DFT results

Formula; Symmetry; System; experiment; Functional; Remark; Result
trigonal intermetallic W2Mo; P-3m1; +3% biaxial strain in the (0001) plane, other dimensions held; -; revPBE; -; "density of states within about 0.2 eV of the Fermi level 0.514 states/eV per atom; mean Fermi velocity 7.298 10⁵ m/s"
B2 CaCd; Pm-3m; -; -; GGA-PBEsol; -; volume 26.8 Å³ per atom
cubic intermetallic TiZr2Al; Fm-3m; -; -; LDA; not the ground state; "density of states within about 0.2 eV of the Fermi level 1.465 states/eV per atom; mean Fermi velocity 1.885 10⁵ m/s; spin polarisation near the Fermi level 13.95 %; largest spin moment on one atom 0.514 μB"
Zn2NBr; -; 2D sheet, +2% biaxial strain in its plane; -; GGA-PBE; -; lowest optical phonon at the zone centre (negative if imaginary) 70.02 cm⁻¹
rhombohedral InAlO3 (indium aluminum oxide); R3c; +1% biaxial strain in the (0001) plane; -; GGA-PBEsol; -; volume 10.3 Å³ per atom
orthorhombic HfSi2 (hafnium silicide); Fddd; -; HfSi2 (Cmcm): volume 16.23 Å³/atom (diffraction); LDA; -; volume 15.5 Å³ per atom
orthorhombic In5N2P3; Imm2; -0.75% uniaxial strain along [100]; -; GGA-PBEsol; -; volume 20.8 Å³ per atom
hexagonal Co7Ge4 (cobalt germanide); P-6m2; +1.5% biaxial strain in the (0001) plane; -; LDA; -; volume 11.7 Å³ per atom
trigonal Mn2HgS3 (manganese mercury sulfide); P3m1; -; -; GGA-PBE; doubtful: it includes the strain energy of another functional's geometry; formation energy -0.36 eV per atom
halite (NaCl); -; -; band gap 8.5 eV (NaCl type); LDA; -; calculated band gap 5.17 eV
monoclinic intermetallic TaW; P2/m; +1% uniaxial strain along [100]; -; r²SCAN; -; volume 16.9 Å³ per atom
monoclinic ordered Ga2.5Al0.5NP2; Cm; -1% uniaxial strain along [010]; -; GGA-PBEsol; doubtful: the gap is so narrow that the bands may be inverted; mean electron effective mass 0.12 electron masses
CdSn5O6 (cadmium tin oxide); -; 2D sheet; -; GGA-PBE; doubtful; electron affinity 3.62 eV
fluorite-type Ga2Pt; Fm-3m; on the lattice of PtAl2; unstrained Ga2Pt (CaF2 type, Fm-3m): band gap 0 eV (a metal, no gap); GGA-PBE; -; calculated band gap 0.00 eV
HfTiO4; C2/m; -1.5% uniaxial strain along [010]; -; PET-OMAD-S (machine-learned potential); -; "energy relative to the unstrained cell 2.120 meV/atom; uniaxial stress, positive in tension -3.458 GPa"
orthorhombic AlB3N4; Imm2; at 6 GPa; -; PBE+D4; doubtful; hole mass (harmonic mean over directions) 1.140 m_e